Task: estimate the WC result for CoAg(11-20) (space group #166) (film thickness 9.5 Å).
Answer: electronic density of states near the Fermi level (within about 0.2 eV) 1.165 states/eV per atom, spin polarization near EF -72.18 % and largest on-site spin moment 1.940 μB

Task: estimate the AM05 result for Mg5SSe3Te(100) (space group #44) (film thickness 8.6 Å).
Answer: ionisation energy 5.3 eV

Task: estimate the r2SCAN+D4 result for Cd2PCl(11-20) (space group #160) (film thickness 8.6 Å).
Answer: ionisation energy 5.5 eV

Task: estimate the GGA-PBEsol result for a neutral native Te interstitial (Te_i) in HgZnSeTe (space group #160) (28-atom cell, μi = μi(pure element)).
Answer: defect formation enthalpy ΔHf 1.9 eV

Q: What does GGA-PBEsol give for a Mg atom occupying an Al lattice site (Mg_Al) (site 1 of 3) in ordered In0.5Al0.5N (space group #156) (1 out of 9)?
A: The unit cell dimension a is 3.323 Å, the lattice parameter c is 16.34 Å, the average distance from the impurity site to the 4 nearest atoms is 2.126 Å and the relative change in mean atomic volume is 0.856 %.

Q: What does PET-OMat-S (machine-learned potential) give for a neutral Al vacancy defect (Vac_Al) (site 2 of 2) in ScBiAl2O6 (space group #146) (40-atom cell, μi = μi(pure element))?
A: The defect formation enthalpy ΔHf is 9.3 eV.

Q: What does GGA-PBEsol give for CeAgCuGe2(100) (space group #119) (film thickness 4.2 Å) (remark: doubtful)?
A: The workfunction is 3.8 eV.

Q: What does GGA-PBE give for a Sn atom occupying an In lattice site (Sn_In) in ZnInAlS4 (space group #160) (1 out of 4)?
A: The ΔE_sub is 0.8 eV.

Task: estimate the GGA-PBE result for Pb4SnS3Te2 (space group I4mm).
Answer: frequency of the lowest Γ-point optical mode (negative values denote imaginary frequencies) -58.42 1/cm

Q: What does PET-OMAD-S (machine-learned potential) give for a neutral S-on-Se antisite (site 1 of 2) in Pt2SSe2Te (space group P3m1) (24-atom cell, from the pure elements) (remark: doubtful: it includes the strain energy of another functional's geometry)?
A: The defect formation enthalpy ΔHf is 0.1 eV.

Task: estimate the PBE+D3(BJ) result for an In atom occupying a Ge lattice site (In_Ge) (4-fold site) in cubic spinel germanium nitride (In doping level: 8.33%) (remark: doubtful: the moment doesn't fit the electron count, so bands are partly filled on this k-mesh).
Answer: computed widest gap in the density of states around EF 1.773 eV and computed occupied-unoccupied gap 0.000 eV

Q: What does r²SCAN give for a neutral P vacancy defect (Vac_P) (next to 2 Al and 2 Ga) in AlGa2P3 (space group #119) (30-atom cell, μi = μi(pure element)) (remark: doubtful: it includes the strain energy of another functional's geometry)?
A: The defect formation enthalpy ΔHf is 4.2 eV.

Q: What does PW91 give for Li2AgSn (space group #216)?
A: The electronic density of states near the Fermi level (within about 0.4 eV) is 0.255 states/eV per atom.

Task: estimate the rSCAN result for calcium carbide(001) (space group #63) (film thickness 11.9 Å).
Answer: workfunction 2.4 eV

Q: What does r²SCAN give for AgCrTiS4 (space group #74)?
A: The net magnetic moment μ is 0.4 μB per atom.

Task: estimate the GGA-PBE result for HfNbC2 (space group #166).
Answer: unit cell dimension a 3.221 Å, lattice parameter c 15.84 Å, D_calc 10.34 g/cc, average nearest-neighbor distance 2.268 Å and shortest nearest-neighbor distance 2.254 Å

Q: What does GGA-PBEsol give for neutral In on the Al site (In_Al) in InAlPSb (space group #156) (36-atom cell, μi = μi(pure element)) (remark: doubtful)?
A: The defect formation enthalpy ΔHf is 0.4 eV.

Task: estimate the GGA-PBE result for cubic perovskite potassium zinc fluoride.
Answer: mean atomic volume 14 Å^3/atom
In experiments on it, the volume is 13.29 Å³/atom (diffraction).

Q: What does r2SCAN+rVV10 give for a 2D sheet of rhombohedral bismuth triiodide (3-layer stack)?
A: The ionisation energy is 6.6 eV.
In the lab, BiI3 (R-3) shows an ionisation energy of 6 eV (film, ultraviolet photoelectron spectroscopy).

Q: What does r2SCAN+rVV10 give for WMoN2 (space group P3m1)?
A: The formation energy per atom is -0.2 eV/atom.

Task: estimate the PBE+D3(BJ) result for the (110) surface of KNaSe (space group F-43m) (10.3 Å film).
Answer: ionisation energy 3.5 eV

Q: What does LDA give for the (001) surface of Be3Cu (space group C2/m) (12.8 Å film)?
A: The electronic density of states near the Fermi level (within about 0.2 eV) is 0.180 states/eV per atom.

Task: estimate the LDA result for SrCdZnAs2(11-20) (space group #156) (film thickness 8.6 Å).
Answer: electron affinity χ 3.7 eV

Q: What does GGA-PBEsol give for Sc2AlN3 (space group Immm)?
A: The unit cell dimension a is 3.060 Å, the lattice constant b is 4.411 Å, the lattice parameter c is 9.149 Å, the D_calc is 4.274 g/cc, the average nearest-neighbor distance is 2.127 Å and the shortest nearest-neighbor distance is 2.095 Å.